{"compound": "Sn₃CdMg₂O₆", "space_group": "P1, #1", "method": "PBE0", "theoretical widest band gap in the vicinity of the Fermi level [eV]": 3.208, "theoretical energy gap between occupied and unoccupied states [eV]": 3.208}
{"compound": "ordered In₀.₅Ga₀.₅N", "space_group": "Amm2, #38", "method": "HSE06 hybrid DFT", "theoretical widest band gap in the vicinity of the Fermi level [eV]": 1.406, "theoretical energy gap between occupied and unoccupied states [eV]": 1.406, "lab value": "In0.5Ga0.5N (alloy, wurtzite, P63mc): band gap = 1.75 eV (film, 295 K, optical absorption)"}
{"compound": "Cu₃Pd₄Mn", "space_group": "P4/mmm, #123", "system": "Ni incorporated on the Cu sublattice (Ni_Cu) (site 2 of 3), 1 in 12", "method": "r2SCAN meta-GGA", "remark": "not the ground state", "substitution energy [eV]": 0.47}
{"compound": "Li₄RbK₃Te₄", "space_group": "I4mm, #107", "method": "DFT (PBEsol)", "shear modulus (VRH average) [GPa]": 12.06, "Hill Young's modulus E_H [GPa]": 30.28, "maximum phonon frequency at Γ (simulation cell) [1/cm]": 330.7, "mixing enthalpy with respect to P4/nmm RbLiTe and P4/nmm KLiTe [meV atom⁻¹]": 2.050, "Poisson's ratio ν_H in the Hill approximation": 0.255, "longitudinal acoustic velocity (polycrystalline average) [km s⁻¹]": 3.258}
{"compound": "Pd₂Mg(001)", "space_group": "Pnma, #62", "system": "16.2 Å film", "method": "r2SCAN meta-GGA", "WF [eV]": 4.06}
{"compound": "CrK₂FrO₄(100)", "space_group": "I-42m, #121", "system": "12.7 Å film", "method": "DFT (PBEsol)", "density of states N(E) averaged over approximately E_F ± 0.2 eV [states/eV per atom]": 0.627, "spin polarization around the Fermi energy [%]": 99.97, "highest spin magnetic moment among all atomic sites [Bohr magnetons]": 0.850}
{"compound": "Pt₂Si", "space_group": "I4/mmm, #139", "system": "Hf incorporated on the Pt sublattice (Hf_Pt), 1 in 16", "method": "r2SCAN meta-GGA", "unit cell dimension a [Å]": 3.999, "c lattice constant [Å]": 5.922, "average nearest-neighbor distance at the 10-coordinate dopant site [Å]": 2.763, "volume change per atom [%]": 2.196}
{"compound": "Pt3B", "space_group": "P2221", "system": "C substituting for B, 1 in 8", "method": "BEEF-vdW", "density of states N(E) averaged over approximately E_F ± 0.4 eV [states/eV per atom]": 0.456}
{"compound": "Sn₂Au₃AgS₄Te₂", "space_group": "P1, #1", "method": "HSE06 hybrid DFT", "theoretical electronic band gap [eV]": 1.31}
{"compound": "Zn₁₁Yb", "space_group": "I4₁/amd, #141", "system": "In incorporated on the Zn sublattice (In_Zn) (site 1 of 3), 1 in 22", "method": "DFT (PBEsol)", "substitution energy [eV]": 0.35}
{"compound": "CaBi2O4", "space_group": "R-3m", "method": "rev-vdW-DF2", "remark": "without LO-TO splitting", "top zone-centre optical mode [1/cm]": 655}
{"compound": "ordered MgS₀.₇₅Te₀.₂₅", "space_group": "P-4m2, #115", "method": "HLE16", "threshold energy for strong absorption (10 per micrometer) [eV]": 5.105, "power reflection coefficient at 589 nm [%]": 11.04, "real refractive index (589 nm)": 1.995, "k (589 nm)": 0.000, "real refractive index (193 nm)": 2.712, "k (193 nm)": 1.471}